Calculated properties

At the PBEsol level, Cu₃Si₂ in #166 (sheared by +3.38% between the [0001] and [11̄00] axes) shows a theoretical band gap of 0.00 eV. At the r²SCAN level, Al2P in C2/m shows an electronic DOS in a window of about ±0.4 eV centered on the Fermi energy of 0.375 states/eV per atom. At the MS2 level, BeBi₄Ge₂Zn in #82 shows an electronic DOS in a window of about ±0.2 eV centered on the Fermi energy of 0.089 states/eV per atom. At the PBEsol level, AlC₂SeTi₄ in #187 shows a heat of formation of -0.96 eV/atom. According to TASK, Li2ThGeSe3S in Pm has an electron band mass of 0.92 mₑ. According to PET-OMat-S (machine-learned potential), CaSSeSn in #25 (remark: without LO-TO splitting) has a highest phonon wavenumber at q = 0 (without LO–TO splitting) of 182 1/cm. At the BEEF-vdW level, PdPtTa₂ in #65 (ε_biax = +1.5% in the (001) plane) (remark: doubtful) shows a strain energy per atom of 10.00 meV atom⁻¹. According to CAM-B3LYP, In2Al2AsP3 in P3m1 has a theoretical minimum direct band gap of 4.209 eV. According to LDA, zinc-blende ZnS in F-43m (-2% uniaxial strain along [001]) has a theoretical band gap of 1.85 eV. As measured, unstrained ZnS (sphalerite, F-43m) has a band gap of 3.6 eV. According to HSE06, AlCr₂Mn₃ in #123 (ε_biax = +1.5% in the (001) plane) has a volume of 11.3 Å^3/atom. At the PBEsol level, Ag₂BaGa in #166 shows a lowest zone-center optical phonon frequency (negative if imaginary) of 41.40 1/cm. At the r²SCAN level, Ba₂Zn in #12 shows a volume of 43.5 Å^3/atom. According to vdW-DF3-opt2, GaSb (under 4.5 GPa pressure) has a theoretical minimum direct band gap of 0.309 eV. Measurements on GaSb (zinc-blende, F-43m) at ambient pressure find a band gap of 0.68 eV (direct). According to PBEsol, Cu₄NbZn in #216 has a volume of 12.8 Å^3/atom. At the r²SCAN level, CsNaSe in #129 shows a lattice parameter a of 4.990 Å, a lattice constant c of 8.125 Å, a D_calc of 3.856 g/cm^3, an average nearest-neighbour interatomic distance of 3.206 Å and an average distance d_avg from Na to the 4 nearest atoms of 2.952 Å. When it is measured, a = 4.99, c = 8.087 Å (diffraction). At the MACE-MPA-0 (machine-learned potential) level, GeO₈Pb₃ in #148 shows a Debye temperature from elastic wave velocities of 382.4 K. At the PBEsol level, AlMgZn in #107 shows an incompressibility of 64 GPa. At the PBEsol level, GaInN₆Y₄ in #8 shows a transverse elastic wave velocity in the polycrystal of 2.862 km s⁻¹ and a Debye temperature from elastic wave velocities of 383.3 K. At the PBEsol level, HfNiPd₂ in #139 shows a heat of formation of -0.66 eV/atom. According to PBEsol, CdHg3Se2Te2 in Cmm2 has a lowest zone-center optical phonon frequency (negative if imaginary) of 10.87 1/cm. According to DD-r²SCANH, CsNbBr6 in R-3m has a theoretical minimum direct band gap of 3.326 eV. According to PBEsol, Al₃As₄N₂Sb₃ in #156 has an electronic DOS in a window of about ±0.4 eV centered on the Fermi energy of 0.345 states/eV per atom. At the r²SCAN level, AlIn₃N₃P in #156 shows a D_calc of 5.556 g/cm^3, an average nearest-neighbour interatomic distance of 2.112 Å, a lattice parameter a of 3.619 Å, a lattice constant c of 11.71 Å and a mean N-site bond distance (CN = 4) of 2.163 Å. According to MACE-MPA-0 (machine-learned potential), AlCe₂O₆Ti in #148 (remark: doubtful: the cell is unstable against strain in DFT) has an incompressibility of 179 GPa.